Calculated properties

We ran r2SCAN on L12 TiRh$_3$ and found that its mean atomic volume is 14 Å^3/atom. In the lab, it shows a volume of 13.96 Å³/atom (diffraction).
We ran the RPA on formation and cohesion (on r2SCAN's orbitals) on HfNiAl in P-62m and found that its RPA cohesive energy is 5.22 eV atom⁻¹ and its E$_f$ (RPA) is -0.61 eV atom⁻¹.
We ran r2SCAN on the (211) surface of Sr$_2$IrN$_2$ in I4/mmm and found that its work function Φ is 2.0 eV.
When Ba3Sr4O7 in R-3m is calculated with HSE06, the calculated bandgap is 4.0 eV.
We ran r2SCAN on the (201) surface of L10 CrPt and found that its work function Φ is 4.5 eV.
We ran HSEsol on AuInSe$_2$ in I-42m and found that its calculated bandgap is 2.5 eV.
We ran r2SCAN on La$_2$Ni$_7$ in R-3m (remark: the magnetic order is undecided) and found that its magnetic moment per atom is 0.1 Bohr magnetons per atom. In the lab, La2Ni7 (P63/mmc) shows a saturation moment per atom of 0.06778 μB (polycrystal, in a saturating field, 5 K, magnetisation to 9 T).
When the (010) surface of MgSb$_2$Se$_4$ in Cmc2$_1$ is calculated with r2SCAN+rVV10, the E$_{surf}$ is 0.4 J m-2.
We ran r2SCAN+rVV10 on Cd$_4$BeTe$_5$ in I-4 and found that its calculated bandgap is 1.6 eV.
When TcSi in P213 is calculated with r2SCAN, the mass density is 7.84 g cm⁻³, the formation energy ΔE$_{cp}$ relative to the most competing phases is -17 meV atom⁻¹, the cohesive energy of the solid is 5.99 eV atom⁻¹ and the DOS at E$_F$ is 0.68 per eV per atom. As measured, it has a density of 7.848 g/cm³ (X-ray).
We ran r2SCAN on Eu3Pd3ZnAs4 in Pmmm and found that its mean atomic volume is 21 Å^3/atom.
We ran r2SCAN on the (11-20) surface of Zr$_5$ZnSn$_3$ in P6$_3$/mcm and found that its work function Φ is 4.2 eV.
We ran diffusion Monte Carlo on cohesion (with LDA's fixed nodes, against r2SCAN) on anti-K2NiF4-type Ba$_4$As$_2$O and found that its ΔE$_{coh}$ (DMC − DFT) is -0.14 eV atom⁻¹.
When HgSO$_4$·H$_2$O in Pna2$_1$ is calculated with r2SCAN+rVV10, the mean atomic volume is 10 Å^3/atom.
We ran r2SCAN on the (110) surface of Li$_3$SrPd in I4mm and found that its work function Φ is 2.7 eV.
We ran r2SCAN on the (102) surface of Cu2GaAlTe4 in I-4 and found that its E$_{surf}$ is 0.4 J m-2.
When GaS (gallium(II) sulfide) in R-3m is calculated with AMSET (on r2SCAN's bands), the μ$_e$ in the photovoltaic cell is 92.2 cm² V⁻¹ s⁻¹ and the μ$_p$ in the cell is 69.0 cm² V⁻¹ s⁻¹.
When the (010) surface of NaAsS2 in P21/c is calculated with r2SCAN+rVV10, the valence band maximum below the vacuum level is 5.5 eV.
When Cu$_2$NiSiO$_5$ in C2/m is calculated with r2SCAN, the shear modulus is 49 GPa and the Young's modulus is 131 GPa.
We ran r2SCAN+rVV10 on V$_5$Ge in Cmmm (remark: the magnetic order is undecided) and found that its magnetic moment per atom is 0.0 Bohr magnetons per atom.
When KAg2Cl3 in Immm is calculated with r2SCAN+rVV10, the formation energy from the elements is -1.2 eV atom⁻¹.
We ran the RPA on the bulk modulus (on r2SCAN's orbitals) on tetragonal WSi2 in I4/mmm and found that its bulk modulus in the random-phase approximation is 229 GPa. Experimentally, it has a bulk modulus of 222 GPa.
We ran HSEsol on Ti2VO4 in Fdd2 and found that its calculated min. direct gap is 1.24 eV, its mass density is 4.93 g cm⁻³ and its formation energy ΔE$_{cp}$ relative to the most competing phases is 25 meV atom⁻¹.
When TlYTe$_4$ in P4/nbm (light: 638, lifetime: 1, gap: G0W0, bands: semilocal) is calculated with a photovoltaic cell's simulation (drift-diffusion, with G0W0's gap and AMSET on r2SCAN's bands), the laser power converter efficiency at a wavelength of 638 nm is 6.99 %, the open-circuit voltage (V$_{OC}$) at a laser wavelength of 638 nm is 0.27 V, the short-circuit current density J$_{sc}$ normalized to laser irradiance at 638 nm is 424 mA/W and the PV cell fill factor under monochromatic laser light at 638 nm is 61 %.
When the (101) surface of Na$_5$GaGe$_2$ in Ibam is calculated with r2SCAN, the E$_{surf}$ is 0.3 J m-2.
When fingerite (Cu$_{11}$V$_6$O$_{26}$) is calculated with r2SCAN+U, the shear modulus is 44 GPa and the Young's modulus is 113 GPa.
When the (211) surface of Ti4As3 in I-43d is calculated with r2SCAN, the E$_{surf}$ is 1.4 J m-2.
When Fe$_5$CoGa$_2$ in Pbam is calculated with PBEsol, the formation energy from the elements is -0.1 eV atom⁻¹.
When L10 iron palladium is calculated with r2SCAN, the mass density is 9.84 g cm⁻³, the formation energy ΔE$_{cp}$ relative to the most competing phases is 8 meV atom⁻¹, the cohesive energy of the solid is 4.50 eV atom⁻¹ and the DOS at E$_F$ is 0.61 per eV per atom.
When CuGaSnS4 in I-4 is calculated with HSE06, the calculated bandgap is 2.1 eV.
We ran r2SCAN on Fe$_7$Ni$_5$ in P4/mmm and found that its formation energy from the elements is -0.1 eV atom⁻¹.
When thortveitite-type indium disilicate is calculated with r2SCAN+rVV10, the magnetic moment per atom is 0.0 Bohr magnetons per atom.